PbGe2F6 [C2/m], neutral F vacancy (site 1 of 2), 36-atom cell by HSE06 (remark: doubtful) → calculated width of the largest electronic gap close to E_F 1.695 eV
hcp aluminum, copper on a lattice site (Cu(Al)), 1 out of 36 by r²SCAN → lattice parameter a 2.800 angstrom, length of lattice vector c 4.658 angstrom, mean dopant–neighbour distance over the 12 closest atoms 2.784 angstrom, ΔV_atom/V_atom -1.028 %
ordered InAs0.2Sb0.8 [#82], (100)-oriented surface, 20.3 Å thick by PBEsol → electron affinity 3.89 eV
AgHfGe2 [#129], (100)-oriented surface, 7.7 Å thick by r²SCAN → γ_surf 1.56 J/m2
Bi2Ba5O2 [#123], neutral vacant bismuth site (Va(Bi)) (12-fold site), 36-atom supercell, referenced to the pure elements by r2SCAN+rVV10 (remark: doubtful: it includes the strain energy of another functional's geometry) → defect formation enthalpy ΔH_f 3.85 eV
B-tantalum pentoxide, (001)-oriented surface, 8.0 Å thick by PET-OMAD-S (machine-learned potential) → γ_surf 1.63 J/m2
Rh3LiNa2S6 [#148] by SOGGA → volume per atom 16.7 Å³/atom
Ag2Zr [#139], tantalum incorporated on the zirconium sublattice (Ta(Zr)), 1 out of 9 by WC → density of states N(E) averaged over approximately E_F ± 0.4 eV 0.572 states/eV per atom
Al3V5 [#119] by PBEsol (remark: without LO-TO splitting) → highest-frequency Γ mode without LO–TO splitting 388 cm^-1
Cu4Au [#71], neutral vacant copper site (Va(Cu)) (next to 4 Au and 8 Cu), 35-site supercell, μ_Cu at the Cu-rich limit by PBEsol → defect formation enthalpy ΔH_f 0.91 eV
ZnPd3Mg2 [#123], (110)-oriented surface, 6.3 Å thick by PBEsol → work function Φ 4.21 eV
In2CuPd8 [#12], (100)-oriented surface, 20.0 Å thick by HSE06 → calculated bandgap energy 0.00 eV
Pt3Ni2Au [P4/mmm], (110) surface, 5.8 Å film by LDA → total magnetic moment per atom 0.35 μB/atom
CuCoCa2N2 [#47], iridium incorporated on the cobalt sublattice (Ir(Co)), 1 out of 4 by optPBE-vdW → total magnetic moment per cell 0.049 μB, largest local magnetic moment (spin contribution) 1.122 μB
Bi2AuAs [#160] by HSE06 → formation energy from the elements 0.11 eV per atom
ordered Ga0.375Al0.625P0.625As0.375 [#8] by SevenNet-0+D3(BJ) (machine-learned potential) → bulk elastic modulus 84 GPa
Ti2Rh [I4/mmm], (110) surface, 4.3 Å film by HSE06 → density of states N(E) averaged over approximately E_F ± 0.2 eV 0.866 states/eV per atom
ordered Cs2SnBr0.5Cl1.5I2 [#12] by HSE06 → calculated bandgap energy 2.06 eV
BiGaIr2Nb2 [#122] by MACE-MPA-0+D3(BJ) (machine-learned potential) → formation energy from the elements -0.21 eV per atom
SnAgBa [#129], (100)-oriented surface, 9.7 Å thick by BEEF-vdW → density of states N(E) averaged over approximately E_F ± 0.2 eV 0.763 states/eV per atom
Cd3Pb3S4Se2 [#8], aluminum incorporated on the cadmium sublattice (Al(Cd)) (next to 4 S), 1 out of 9 by r2SCAN+rVV10 → calculated width of the largest electronic gap close to E_F 1.117 eV, calculated electronic gap between occupied and empty levels 0.000 eV
Sn2TaBa3O9 [#123], neutral native tantalum interstitial (Ta(i)), 30-atom supercell by HSE06 → density of states N(E) averaged over approximately E_F ± 0.4 eV 0.057 states/eV per atom
BaBAsO5 [#152], neutral vacant oxygen site (Va(O)) (next to 1 As), 24-atom supercell by revTPSS → calculated width of the largest electronic gap close to E_F 4.306 eV, calculated electronic gap between occupied and empty levels 4.306 eV
AlFeF6 [#148] by vdW-DF-C09 → largest local magnetic moment (spin contribution) 4.161 μB
SnLa8Sb3Te4 [#166], neutral boron in an interstitial position (B(i)), 32-atom supercell by PBEsol → density of states N(E) averaged over approximately E_F ± 0.4 eV 0.427 states/eV per atom
β-MgMoO4 [C2/m], Ga substituting for Mg (site 2 of 2), 12.5% Ga by HISS → calculated width of the largest electronic gap close to E_F 3.363 eV, calculated electronic gap between occupied and empty levels 2.318 eV, total magnetic moment per cell 1 μB; vs expt.: MgMoO4 (C2/m): optical gap 4.97 eV (the energy at which the edge's Urbach tails converge, from 100 to 500 K, by optical absorption, on a single crystal)
ordered LuSe0.75S0.25 [#221], neutral vacant lutetium site (Va(Lu)) (next to 2 S and 4 Se), 32-atom supercell, referenced to the pure elements by optB88-vdW (remark: doubtful: it includes the strain energy of another functional's geometry) → defect formation enthalpy ΔH_f -0.43 eV
Sc8Se [#189], neutral native scandium interstitial (Sc(i)), 27-atom supercell by HSE06 → density of states N(E) averaged over approximately E_F ± 0.4 eV 0.789 states/eV per atom
Cs3LaI6 [P42/m], K substituting for Cs (next to 2 Cs and 8 I), 1 in 12 by HSE06 → energy of substitution 0.33 eV
Cr2SbTe6 [#162], (11-20)-oriented surface, 3.5 Å thick by LDA+SOC (remark: not the ground state) → total magnetic moment per atom 0.78 μB/atom
SrNiCuZn [R3m] by WC → density of states N(E) averaged over approximately E_F ± 0.4 eV 0.513 states/eV per atom
ordered Li3As0.5Sb0.5 [#187] by PBEsol → bulk elastic modulus 33 GPa